Computed values

PBEsol gives rhombohedral ordered Sc0.75Al0.25N in R-3m (+1.5% biaxial strain in the (10-10) plane) a lattice parameter c of 30.61 Å, a D_calc of 4.238 g/cc, a mean nearest-neighbor separation of 2.165 Å, a shortest Al nearest-neighbour distance of 2.088 Å, a longest Al–X distance (X = first-shell neighbor) of 2.149 Å and a relative change in the (10-10) interplanar spacing of -0.745 %.
revPBE predicts that rhombohedral InFe4Hf2As in R-3m (remark: doubtful: so small a gap may close between the k-points) has a calculated electronic band gap of 0.02 eV.
PBE0@PBE predicts that GaAl5As6 in Pm (on the lattice of GaAl5P6) has a calculated electronic band gap of 2.49 eV.
PET-OMAD-S (machine-learned potential) predicts that Hf5Zr2N7 in C2/m (+1% biaxial strain in the (010) plane) has a ΔE vs. the undeformed cell of 3.313 meV/atom and a mean biaxial stress (tension positive) of 4.583 GPa.
PBEsol gives hexagonal ordered W0.5Mo0.5N in P63/mmc a DOS within ~0.2 eV of EF of 0.336 states/eV per atom.
MACE-MPA-0 (machine-learned potential) predicts that hexagonal lithium aluminate in P63/mmc has a volume per atom of 10.1 Å^3/atom. Experiment gives LiAlO2 (P41212) a volume of 10.43 Å³/atom (345 K, diffraction).
PBE predicts that TaNbCN in P3m1 (-1.2% biaxial strain in the (0001) plane) has a volume per atom of 13.5 Å^3/atom.
r²SCAN predicts that InAlSb2 in Cm (on the lattice of InGaSb2) (remark: doubtful) has a mean Fermi velocity ⟨vF⟩ of 8.783 10⁵ m/s.
PBE gives monoclinic V2WNbO8 in P2/m (-1.5% uniaxial strain along [100]) a volume per atom of 11.0 Å^3/atom.
AM05 gives rhombohedral Sn2ZrAg2Sr in R3m (+1.6% biaxial strain in the (0001) plane, other dimensions held) a calculated electronic band gap of 0.00 eV.
PET-OMat-S (machine-learned potential) predicts that orthorhombic PtZrSi2 in Pmn21 has a volume per atom of 15.9 Å^3/atom.
PBEsol gives rhombohedral MoTi3ZrN5 in R3m an a of 3.022 Å, a lattice parameter c of 37.52 Å, a D_calc of 6.727 g/cc, a mean nearest-neighbor separation of 2.129 Å, a shortest Zr nearest-neighbour distance of 2.222 Å and a longest Zr–X distance (X = first-shell neighbor) of 2.240 Å.
PBE predicts that orthorhombic Al2GaP2As in Imm2 has a calculated electronic band gap of 1.50 eV.
LDA gives hexagonal In2Ca in P63/mmc a volume per atom of 25.2 Å^3/atom.
PBE+U gives tetragonal Co2CaB2O6 in I4cm a highest spin magnetic moment among all atomic sites of 2.680 μB.
PBE predicts that PbTiO2S in P4/mmm has a volume per atom of 15.7 Å^3/atom.